When As1 In2 Sb1 (P-4m2) is calculated with DFT (LDA), the mean atomic volume is 30.5 Å³/atom. When Al3 Ga3 In2 N8 (Pm) (ordered Pm structure with 53% unlike-atom pairs) is calculated with DFT-PBEsol, the mean atomic volume is 12.0 Å³/atom. When Al2 In1 N4 Sc1 (I-4m2) is calculated with DFT-r2SCAN, the mean atomic volume is 10.3 Å³/atom. When Ge1 P4 Si1 Zn2 (Pc) is calculated with PET-OMat-S+D3(BJ) (machine-learned potential), the mean atomic volume is 19.2 Å³/atom. When Ca1 Co2 O6 Sn1 (R32) is calculated with MACE-MPA-0 (machine-learned potential), the mean atomic volume is 10.7 Å³/atom. When NbV3O8 (Cmmm) is calculated with SevenNet-l3i5 (machine-learned potential), the mean atomic volume is 11.0 Å³/atom. We ran DFT-r2SCAN on Ge4 O16 Si2 Sn1 Zr1 (Cm) (under uniaxial strain of -2.4% in the [001] direction) and found that its mean atomic volume is 9.6 Å³/atom. When B4 In1 Sb5 (Cm) is calculated with DFT-PBEsol, the mean atomic volume is 20.4 Å³/atom. When Ge1 O4 Sn2 Zn1 (Cm) ((100) plane strained biaxially by -2.4%) is calculated with MACE-MPA-0 (machine-learned potential), the mean atomic volume is 16.3 Å³/atom. When Cd1 S4 Zn3 (R3m) is calculated with DFT-PBE, the mean atomic volume is 21.6 Å³/atom. We ran DFT-PBE on I1 Li1 O6 Pb2 (Fm-3m) ((111) plane strained biaxially by -3%) and found that its mean atomic volume is 12.7 Å³/atom. We ran DFT-PBEsol on Al1 As1 B1 N1 (R3m) and found that its mean atomic volume is 12.4 Å³/atom. When half-Heusler MnCuSb is calculated with DFT-r2SCAN (remark: not the ground state), the mean atomic volume is 18.8 Å³/atom. When Cd3FeCoO6 (R-3c) is calculated with PBE+U, the mean atomic volume is 12.7 Å³/atom. We ran CHGNet 0.3.0 (machine-learned potential) on Ba1 O6 Pb1 Sn2 (Pmm2) (under 8 GPa) and found that its mean atomic volume is 13.7 Å³/atom. We ran PBE+D3(BJ) on Re1 S1 Te1 (P-6m2) (under 4 GPa) and found that its mean atomic volume is 18.8 Å³/atom. In the lab, Re1 S1 Te1 (F-43m) at ambient pressure shows a volume of 21.19 Å³/atom (diffraction).